DFT results

S5Ta2 in Pbam, at 3 GPa; hybrid DFT (HSE06); calculated smallest direct gap 1.226 eV
ZnO in F-43m, +1.6% uniaxial strain along [111]; rigid-ion Morse (force field) (remark: without LO-TO splitting); top optical phonon 465 cm⁻¹ [lab value: ZnO (P63mc): highest zone-centre phonon = 552 cm⁻¹ (the silent B1 mode, at 10 K, by inelastic neutron scattering, on a single crystal)]
Sn3CdO4 in Cm; rev-vdW-DF2; energy of formation -1.25 eV per atom
beta′-AgZn; DFT (PBE); density 8.914 g/cm³; mean distance to the nearest neighbour 2.757 Å; lattice constant a 3.184 Å; mean distance from the Zn site to its 8 nearest neighbours 2.757 Å [lab value: a = 3.162 Å (CsCl type (B2))]
Eu2Co12Ni5 in R-3m; PBE+U; energy of formation 0.06 eV per atom
wurtzite ZnSe in P63mc, +1% biaxial strain in the (0001) plane; Stillinger-Weber (force field); lowest optical phonon at the zone centre (negative if imaginary) 75.41 cm⁻¹
Fe2PtNi in Pmmm; DFT (PBEsol); density of states within about 0.2 eV of the Fermi level 0.621 states/eV per atom; mean Fermi velocity 4.194 10⁵ m/s; spin polarisation near the Fermi level -44.23 %; largest spin moment on one atom 2.709 μB
Mn2Ag4GaSi in R-3m; DFT (PBE); volume 16.4 Å³ per atom